PBE predicts that Au2CuSn (space group P3m1) has a theoretical band gap E_g of 0.00 eV.
PET-MAD-S 1.6 (machine-learned potential) predicts that W₃In (space group Fm3̄m) has a frequency of the lowest Γ-point optical mode (negative values denote imaginary frequencies) of 79.50 cm^-1.
PBE predicts that wurtzite GaAs (-1% biaxial strain in the (10-10) plane) (remark: without LO-TO splitting) has an ω_max(Γ) of 263 cm^-1. As measured, GaAs (P63mc) has a highest zone-centre phonon of 267 cm⁻¹ (nanostructure, Raman scattering at room temperature).
PBE gives Zn₃CdS₄ (space group P3m1) (+2.4% uniaxial strain along [0001], other dimensions held) a frequency of the lowest Γ-point optical mode (negative values denote imaginary frequencies) of 44.57 cm^-1 and an average high-frequency dielectric constant of 6.033.
PET-OMat-S+D3(BJ) (machine-learned potential) gives Sc₂YN₃ (space group C2/m) a bulk elastic modulus of 186 GPa.
PBEsol predicts that a sheet of In5SbSe9 has a hole effective mass (harmonic mean over directions) of 0.427 mₑ.
PET-MAD-S 1.6+D3(BJ) (machine-learned potential) gives wurtzite ZnO a bulk elastic modulus of 151 GPa. When it is measured, the bulk modulus is 143.6 GPa (ultrasonics).
PBE predicts that TaSiC₂ (space group P3m1) has an atomic volume of 12.5 A^3/atom.
PET-OMAD-S (machine-learned potential) predicts that AlIn₅P₆ (space group P4̄m2) has a formation energy per atom of -0.26 eV atom⁻¹.
WC gives PbCsClBr₂ (space group P4/mmm) a theoretical band gap E_g of 1.24 eV. As measured, PbCsClBr2 (alloy, Pnma) has a band gap of 2.59 eV.
PBE gives MnZn₂Si (space group Fm3̄m) (at 12 GPa) an atomic volume of 13.1 A^3/atom.
PBE+D3(BJ) predicts that GeSSe (space group P3m1) has a density of states within about 0.4 eV of the Fermi energy of 0.216 states/eV per atom.
PBEsol gives HgCdS₂ (space group P3m1) (+1.5% biaxial strain in the (0001) plane, other dimensions held) an energy relative to the unstrained structure of 4.268 meV/atom and a mean biaxial stress (tension positive) of 1.945 GPa.
PBE predicts that HfTi₅CN₅ (space group Cm) has a formation energy per atom of -1.61 eV atom⁻¹.
PBEsol predicts that cubic perovskite AlLaO₃ (+4.5% biaxial strain in the (111) plane, other dimensions held) has a frequency of the lowest Γ-point optical mode (negative values denote imaginary frequencies) of 69.39 cm^-1.
PBEsol gives GaIn₃O₆ (space group R32) (+0.75% biaxial strain in the (10-10) plane) an energy relative to the unstrained structure of 0.914 meV/atom and a mean biaxial stress (tension positive) of 1.924 GPa.
PBEsol predicts that Ti₂C (space group Fd3̄m) has a formation energy per atom of -0.72 eV atom⁻¹.
LDA gives 2H-WSe₂ (space group P6₃/mmc) a bulk elastic modulus of 55 GPa. As measured, WSe2 (P63/mmc) has a bulk modulus of 72 GPa.
PET-MAD-S 1.6 (machine-learned potential) predicts that Ga3N2As (space group P3m1) has a formation energy per atom of -0.29 eV atom⁻¹.
PBE predicts that AuCsSe (space group Cmcm) (+1.2% uniaxial strain along [100]) has a cell length a of 7.445 angstrom, a cell parameter along the b axis of 8.766 angstrom, a cell parameter along the c axis of 7.342 angstrom, a density of 5.668 g/cm^3, a ⟨d_NN⟩ of 2.860 angstrom and a d_min(Se–first shell) of 2.452 angstrom. In the lab, AuCsSe (Cmcm) shows a = 7.165, b = 8.625, c = 6.862 Å (diffraction, on the paper's own axes).
PBEsol gives Au2Ag2SnSb (space group Pmm2) a density of 10.64 g/cm^3, a ⟨d_NN⟩ of 2.764 angstrom, a cell length a of 4.601 angstrom, a cell parameter along the b axis of 4.718 angstrom, a cell parameter along the c axis of 12.22 angstrom and an average distance from the Ag site to its 4 nearest neighbors of 2.780 angstrom.
PBEsol predicts that H₂CdTiO₄ (space group Pm) has a conduction-band effective mass of 1.60 mₑ.
LDA gives Ga₂TlP₃ (space group I4̄m2) a bulk elastic modulus of 78 GPa.
r2SCAN+rVV10 predicts that FeCl₂ (space group R3̄m) (remark: without LO-TO splitting) has an ω_max(Γ) of 278 cm^-1.
SevenNet-0 (machine-learned potential) gives Nb3Mo2CN4 (space group Amm2) a formation energy per atom of -0.61 eV atom⁻¹.
r2SCAN+rVV10+SOC predicts that Sc₂LaN₃ (space group P3̄m1) has an atomic volume of 13.5 A^3/atom.
LDA predicts that HfCrC₂ (space group R3̄m) (remark: doubtful) has a density of states within about 0.2 eV of the Fermi energy of 0.555 states/eV per atom and a mean Fermi velocity ⟨v_F⟩ of 2.412 10⁵ m/s.
LDA predicts that AlCuO₂ (space group P4/mmm) (remark: doubtful: it includes the strain energy of another functional's geometry) has a formation energy per atom of -1.53 eV atom⁻¹.
PBEsol predicts that Nb₂TaHf₂C₅ (space group C2/m) has a density of states within about 0.2 eV of the Fermi energy of 0.310 states/eV per atom.
LDA predicts that Cd₈S₇Se (space group P3m1) (+1.5% uniaxial strain along [1-100]) has a cell length a of 4.138 angstrom, a cell parameter along the c axis of 26.68 angstrom, a density of 5.104 g/cm^3, a ⟨d_NN⟩ of 2.506 angstrom, a d_min(S–first shell) of 2.492 angstrom and a distance from sulfur to the furthest atom in its first coordination sphere of 2.509 angstrom.
PBE gives GaAlCu₂O₄ (space group P3̄m1) a conduction-band effective mass of 0.53 mₑ.
WC predicts that Pb₂SSe (space group Pmm2) (-0.5% uniaxial strain along [010]) (remark: doubtful) has an energy relative to the unstrained structure of 0.307 meV/atom and a σ_uniaxial (tensile > 0) of -0.720 GPa.